First-principles data

According to HSE, Ag2HgGeS4 (I-42m) has a volume of 23.4 Å³ per atom.
At the RS-DDH level, Mg3ZnSe4 (R-3m) (at 7.5 GPa) shows a calculated band gap of 1.94 eV.
According to PET-OMat-S (machine-learned potential), Cd7S3SeTe3 (R3m) (remark: without LO-TO splitting) has a highest zone-center phonon frequency of 270 cm⁻¹.
At the GGA-PBEsol level, CsAuSe3 (C2/c) (+1.2% shear strain between [001] and [010]) shows a mean distance to the nearest neighbour of 2.639 Å, a shortest distance from Cs to its first shell of neighbours of 3.503 Å and a longest distance from Cs to its first shell of neighbours of 3.819 Å.
According to PET-OMat-S (machine-learned potential), AgMnInTe3 (P1) has a formation energy of -0.24 eV per atom.
According to HSE, Ti6BSb2 (P-62m) has an elastic constant C33 of 220.2 GPa, an elastic constant C44 of 99.44 GPa, a Poisson's ratio (Hill average) of 0.233, a longitudinal speed of sound in a polycrystal of 6.535 km/s, a transverse speed of sound in a polycrystal of 3.855 km/s and an elastic Debye temperature of 500.2 K.
At the GGA-PBEsol level, KZnP (P6_3/mmc) shows a volume of 23.7 Å³ per atom. In experiments on it, the volume is 24.48 Å³/atom (diffraction).
According to HSE, Na2ZnSiS2Se2 (Fmm2) (remark: doubtful) has a hole mass (harmonic mean over directions) of 0.861 m_e.
According to r²SCAN, HgBiSbF8 (Cm) has a hole mass (harmonic mean over directions) of 2.139 m_e and a highest zone-centre vibration of the computed cell of 548.5 cm⁻¹.
According to SCAN, BaAl2SiSe6 (P1) (+2.4% biaxial strain in the (010) plane) has a calculated smallest direct gap of 3.038 eV.
At the LDA level, Hg3Bi2I2 (P-1) (remark: doubtful: it includes the strain energy of another functional's geometry) shows a formation energy of -0.21 eV per atom.
According to r²SCAN, YAg2Zn2 (I4/mmm) (+2.4% biaxial strain in the (110) plane, other dimensions held) has a density of states within about 0.2 eV of the Fermi level of 0.507 states/eV per atom, an energy relative to the unstrained cell of 13.10 meV/atom and a mean in-plane stress, positive in tension of 4.282 GPa.
At the r²SCAN level, CdN6 (C2) (-2.4% uniaxial strain along [100]) (remark: without LO-TO splitting) shows a highest zone-center phonon frequency of 2189 cm⁻¹.
At the PBEsol+DMFT level, RhPt2Zn (Cmmm) (-4.5% biaxial strain in the (001) plane) shows a largest lasting moment of a d shell in the paramagnet of 0.136 μB, a largest instantaneous moment of a d shell of 1.240 μB and a mass enhancement of the quasiparticles of 1.114.
According to AM05, ZnMoO4 (I41/a) has a hole mass (harmonic mean over directions) of 3.247 m_e.
According to PET-OMat-S (machine-learned potential), RuPdNi2Si8 (P4/mmm) has a lowest optical phonon at the zone centre (negative if imaginary) of 111.3 cm⁻¹.